HSE predicts that orthorhombic YLa3Sb4 [Cmmm, No. 65] has a calculated VBM–CBM gap of 0.00 eV.
GW (G₀W₀@PBEsol) predicts that BiPO4 [Cmcm] has a calculated VBM–CBM gap of 5.27 eV. Experimentally, BiPO4 (P21/c) has a band gap of 3.87 eV (powder, diffuse reflectance).